First-principles data

Formula, Symmetry, Case, Theory, Remark, Result, observed
HfO2, Pca21, -2% uniaxial strain along [010], DFT-PBEsol, without LO-TO splitting, highest Γ-point phonon frequency 752 cm-1, "unstrained HfO2 (monoclinic, P21/c): highest zone-centre phonon 774 cm⁻¹ (highest Raman-active mode, Raman spectroscopy)"
Ag1 Ta2 W2, I4/mmm, -, hybrid DFT (HSE06), without LO-TO splitting, highest Γ-point phonon frequency 193 cm-1, -
clinosafflorite (CoAs2), -, +0.5% axial strain in the [010] direction, DFT-PBEsol, -, volume 15 Å^3/atom, unstrained CoAs2 (P21/c): volume 15.42 Å³/atom (diffraction)
Al1 Hf1 Ir1 Os1, F-43m, -, DFT (r2SCAN), -, volume 15 Å^3/atom, -
TiSi3C4, R3m, at 4 GPa, MN15-L, -, calculated minimum direct energy gap 1.870 eV, -
Al2 Zr1, P6/mmm, "under uniaxial strain of -4.5% in the [1-100] direction, other dimensions fixed", vdW-DF3-opt2, -, "density of electronic states g(E) within roughly 0.2 eV on either side of the Fermi level 0.365 states/eV per atom; average Fermi velocity 6.509 10⁵ m/s; strain energy 26.54 meV per atom; σ (uniaxial, tension positive) -11.51 GPa", -
Ge13 Sn1, I-4m2, -, PET-OMat-S (machine-learned potential), -, volume 25 Å^3/atom, -
FeB-type TiSi, -, biaxially strained by +1.6% in the (100) plane, DFT (r2SCAN), -, density of electronic states g(E) within roughly 0.2 eV on either side of the Fermi level 0.286 states/eV per atom; strain energy 7.069 meV per atom; half-trace of the in-plane stress tensor (compression negative) 4.665 GPa, -
In1 Ir1 Rh1 Ti1, I-4m2, "+1% biaxial strain in (001), no Poisson relaxation", PET-OMAD-S (machine-learned potential), -, lowest zone-centre optic mode frequency (negative when imaginary) 131.6 cm-1, -
Ge2 Ti1 V2 W1, P4mm, -, DFT-PBEsol, without LO-TO splitting, highest Γ-point phonon frequency 330 cm-1, -
Cd1 S3 Zn2, I-4m2, biaxially strained by -1.5% in the (001) plane, PET-MAD-S 1.6 (machine-learned potential), -, "mean phonon thermal conductivity κph at a temperature of 300 K 11.06 W m⁻¹ K⁻¹; phonon thermal conductivity perpendicular to the c-axis at 300 K 12.41 W m⁻¹ K⁻¹; mean phonon thermal conductivity κph at 300 K, excluding phonon-isotope scattering 11.73 W m⁻¹ K⁻¹", -
Au1 Ga4 In1 Y1, P4/mmm, -, MS1, doubtful: it includes the strain energy of another functional's geometry, ΔHf -0.4 eV per atom, -
Hf1 O4 Ti1, P21/m, -, hybrid DFT (HSE06), -, calculated band gap Eg 5.2 eV, "Hf1 O4 Ti1 (orthorhombic, Pbcn): optical gap 3.42 eV (film, annealed, indirect allowed transition, XPS Hf:Ti 0.38:0.62, optical absorption)"
S2 Te2 Ti1 V1, P-6m2, -, optB88-vdW, -, ΔHf -0.8 eV per atom, -
Ca2 P1 Rh3, R-3m, -, DFT (LDA), -, density of electronic states g(E) within roughly 0.2 eV on either side of the Fermi level 0.521 states/eV per atom, -
Al1 B1 Ga2 N4, P-42m, "+1.5% biaxial strain in (001), no Poisson relaxation", PBEsol+D3, -, strain energy 6.450 meV per atom; half-trace of the in-plane stress tensor (compression negative) 7.600 GPa, -